DFT (LDA) run on GeSi3C3Sn (Amm2) finished: electronic DOS in a window of about ±0.2 eV centered on the Fermi energy = 0.096 states/eV per atom
optB88-vdW run on Cu3Ni3Sn2 (Fmmm), +3% biaxial (100) strain at constant perpendicular cell length finished: electronic DOS in a window of about ±0.2 eV centered on the Fermi energy = 0.586 states/eV per atom
DFT-PBEsol run on Zr4NiCu (I422) finished: formation enthalpy = -0.24 eV atom⁻¹
hybrid DFT (HSE06) run on BaGaSi (P-6m2) finished: formation enthalpy = -0.50 eV atom⁻¹
hybrid DFT (HSE06) run on PdCo8 (I4/mmm), ε_biax = +3% in the (001) plane (remark: doubtful: it relaxed to a cell whose proportions differ from the given one's by over 8%) finished: average volume per atom = 11.7 Å³ per atom
DFT (LDA) run on BeMg3S4 (P-43m) finished: hole conductivity effective mass (directional harmonic mean) = 0.702 mₑ, modulus of rigidity (Hill average) = 25.30 GPa, Young's modulus (Voigt–Reuss–Hill average) = 67.71 GPa, single-crystal elastic constant C11 = 90.55 GPa, single-crystal elastic constant C12 = 59.36 GPa, single-crystal elastic constant C44 = 35.00 GPa
SCAN+rVV10 run on PtAu3 (P4/mmm) finished: formation enthalpy = 0.04 eV atom⁻¹
TASK run on Ba2LaRuO6 (R-3), +1% uniaxial strain along [0001] (remark: not the ground state) finished: maximum atom-resolved spin moment = 2.177 Bohr magnetons [expt.: unstrained Ba2LaRuO6 (P-1): ordered moment = 1.96 μB (powder, for Ru, neutron diffraction)]
hybrid DFT (HSE06) run on Ti3Au (P4/mmm), +2% biaxial (001) strain at constant perpendicular cell length finished: electronic DOS in a window of about ±0.2 eV centered on the Fermi energy = 0.534 states/eV per atom, Fermi velocity averaged over the Fermi surface = 2.900 10⁵ m/s, E(ε) − E(0) = 12.52 meV per atom, average of the two in-plane principal stresses (tension taken as positive) = 5.701 GPa
MS2 run on MgC2 (C2/m) finished: calculated energy gap = 2.95 eV
PET-OMat-S (machine-learned potential) run on Sc3S2 (R-3m) finished: formation enthalpy = -1.50 eV atom⁻¹
PET-OMat-S (machine-learned potential) run on BaAl5 (P6/mmm) finished: average volume per atom = 23.3 Å³ per atom
DFT (r2SCAN) run on BaSrAu2Ga2Sn4 (Amm2) finished: average volume per atom = 25.8 Å³ per atom
DFT (LDA) run on Cd3Zn2Te5 (I-4m2) finished: hole conductivity effective mass (directional harmonic mean) = 0.124 mₑ
SOGGA run on Ba4Sn3O10 (I4/mmm) finished: formation enthalpy = -2.38 eV atom⁻¹
DFT-PBEsol run on CsNaCdSnS4 (I-4) finished: calculated energy gap = 1.81 eV
DFT-PBEsol run on Ag2SnSeTe2 (Cmc2_1) finished: lowest optical phonon frequency at Γ (imaginary shown as negative) = 20.96 cm-1, orientation-averaged phonon thermal conductivity at room temperature = 0.897 W/(m K), mean phonon thermal conductivity κph at room temperature, excluding phonon-isotope scattering = 0.900 W/(m K)
DFT (r2SCAN) run on Rb4OBr2 (I4/mmm) (remark: without LO-TO splitting) finished: highest optical phonon frequency at Γ = 250 cm-1
HSEsol run on TiZnGa (P-6m2) finished: single-crystal elastic constant C13 = 64.03 GPa, single-crystal elastic constant C33 = 235.5 GPa, single-crystal elastic constant C44 = 101.0 GPa, Voigt-Reuss-Hill Poisson ratio ν_VRH = 0.212, aggregate compressional wave velocity VP = 6.111 km s⁻¹, transverse elastic wave velocity in the polycrystal = 3.696 km s⁻¹
evGW0@r2SCAN run on CaGeP2 (I-42d) finished: calculated energy gap = 1.82 eV
SevenNet-l3i5+D3(BJ) (machine-learned potential) run on CdZn2Te3 (Cc), ε_biax = -0.75% in the (001) plane finished: E(ε) − E(0) = 0.921 meV per atom, average of the two in-plane principal stresses (tension taken as positive) = -0.654 GPa
rVV10 run on Hf4Ta4Se3S (I4mm) finished: single-crystal elastic constant C33 = 62.02 GPa, single-crystal elastic constant C44 = 33.29 GPa, Voigt-Reuss-Hill Poisson ratio ν_VRH = 0.231
DFT (LDA) run on BaCaO2 (P63/mmc) finished: bulk modulus B = 108 GPa
HSE12s run on LiNbO3-type ZnGeO3 (R3c), sheared by +3.6% between the [1-100] and [11-20] axes finished: calculated energy gap = 4.12 eV